Computed values

With PET-OMat-S (machine-learned potential), we obtain for Zn2STe (P3m1) an atomic volume of 24.8 Å³/atom.

With TPSS, we obtain for CsCl-type CsI (Pm-3m) an atomic volume of 50.8 Å³/atom. In the lab, it shows a volume of 47.62 Å³/atom (diffraction).